Calculations on LiYS2 (space group I-42d) with GW (G0W0 from r²SCAN) yield a calculated electronic band gap of 4.72 eV.
With HSE06 hybrid DFT, we obtain for orthorhombic ordered Cd0.75Mg0.25O (space group Pmmm, no. 47) a calculated electronic band gap of 1.26 eV.
Calculations on hexagonal ordered Ba0.5Sr0.5As (space group P-6m2, no. 187) (constrained to the BaCaAs2 lattice) with HSE06 hybrid DFT yield a calculated electronic band gap of 0.55 eV.
With HSE12s, we obtain for orthorhombic Ir1 Pt2 Zn1 (space group Cmmm, no. 65) a calculated electronic band gap of 0.00 eV.
With HSE06 hybrid DFT, we obtain for tetragonal lutetium oxide bromide (LuOBr) (space group P4/nmm, no. 129) (constrained to the LaOBr lattice) a calculated electronic band gap of 4.43 eV.
Calculations on YSc2Ni3 (space group P4/mmm) (on the lattice of YSc2Pd3) with rev-vdW-DF2 yield a calculated electronic band gap of 0.00 eV.
Calculations on Ga5Al2P3Sb4 (space group R3m) (at 1.5 GPa) with HSE06 hybrid DFT yield a calculated electronic band gap of 0.19 eV.
Calculations on tetragonal SiS2 (space group I-42d) (+3.38% shear strain between [110] and [001]) with HSE06 hybrid DFT yield a calculated electronic band gap of 4.23 eV.
Calculations on YAlO3 (space group Pnma) with DD-r²SCANH yield a calculated electronic band gap of 8.65 eV.
With MS2, we obtain for Cd4S3Se (space group I4/mmm) (+1% uniaxial strain along [100]) a calculated electronic band gap of 0.29 eV.
With GW (G0W0 from r²SCAN), we obtain for orthorhombic ordered Sc0.25Ga0.5Al0.25N (space group Amm2, no. 38) (ε_[100] = +1.5%, uniaxial) a calculated electronic band gap of 3.65 eV.
With r2SCAN meta-GGA, we obtain for monoclinic ordered Rb0.5Na0.5IO3 (space group Pm, no. 6) a calculated electronic band gap of 3.03 eV.
Calculations on rhombohedral Bi1 Br6 K2 Li1 (space group R-3, no. 148) (constrained to the LiK2BiCl6 lattice) with HISS yield a calculated electronic band gap of 4.39 eV.
With HSEsol, we obtain for hexagonal Pt5 Sn1 (space group P-62m, no. 189) a calculated electronic band gap of 0.00 eV.
Calculations on Mn6InGaC2 (space group Fm-3m) (-1% uniaxial strain along [001]) with HISS yield a calculated electronic band gap of 0.00 eV.
Calculations on rhombohedral Na1 Sc1 Se2 (space group R-3m, no. 166) with HSE06 hybrid DFT yield a calculated electronic band gap of 2.24 eV.
Calculations on rhombohedral Cu1 Pt1 Sr1 Zn1 (space group R3m, no. 160) with BEEF-vdW yield a calculated electronic band gap of 0.00 eV.
Calculations on orthorhombic Al2 B2 Ga1 P5 (space group Imm2, no. 44) (constrained to the GaAl2B2As5 lattice) with r2SCAN meta-GGA yield a calculated electronic band gap of 0.97 eV.
With PBE0, we obtain for trigonal Na1 Rh1 S2 (space group P-3m1, no. 164) (ε_[11-20] = +2%, uniaxial) a calculated electronic band gap of 2.74 eV.
With HSE06 hybrid DFT, we obtain for vacancy-ordered double perovskite Cs2ZrBr6 (space group Fm-3m) a calculated electronic band gap of 3.85 eV. In experiments on Cs2ZrBr6 (Fm-3m), the optical gap is 3.76 eV (nanostructure, UV-visible absorption onset).
With DFT-LDA, we obtain for Hg2SnGeAs4 (space group I-42m) a calculated electronic band gap of 0.00 eV.
With HSE06 hybrid DFT, we obtain for orthorhombic Al1 B1 Ga1 Sb3 (space group Imm2, no. 44) a calculated electronic band gap of 0.59 eV.
Calculations on La2CuSiAl6 (space group P4mm) with HSE06 hybrid DFT yield a calculated electronic band gap of 0.00 eV.
Calculations on orthorhombic C3 Ge1 Sn1 Ti3 (space group Amm2, no. 38) with HSE06 hybrid DFT yield a calculated electronic band gap of 0.00 eV.
Calculations on orthorhombic In1 Rh2 Y2 (space group Immm, no. 71) with HSE06 hybrid DFT yield a calculated electronic band gap of 0.00 eV.
Calculations on ScGaN2 (space group Pmm2) with HSE06 hybrid DFT yield a calculated electronic band gap of 2.48 eV.
Calculations on tetragonal C3 Hf2 V2 (space group I4/mmm, no. 139) with BEEF-vdW yield a calculated electronic band gap of 0.00 eV.
With MS-PBEl, we obtain for orthorhombic ordered In1.5Ga0.5AsBi (space group Pmm2, no. 25) a calculated electronic band gap of 0.00 eV.
Calculations on TiZrIn (space group P63/mmc) with HSE06 hybrid DFT yield a calculated electronic band gap of 0.00 eV.
With DD-RSH-CAM, we obtain for monoclinic indium selenide iodide (InSeI) (space group C2/m, no. 12) a calculated electronic band gap of 2.45 eV.
Calculations on kesterite-type copper zinc tin sulphide (+1.2% equibiaxial strain in (001)) with r²SCAN+rVV10+SOC yield a calculated electronic band gap of 0.39 eV.
With PBEsol+DMFT, we obtain for V4N3 (space group I4/mmm) a calculated electronic band gap of 0.00 eV.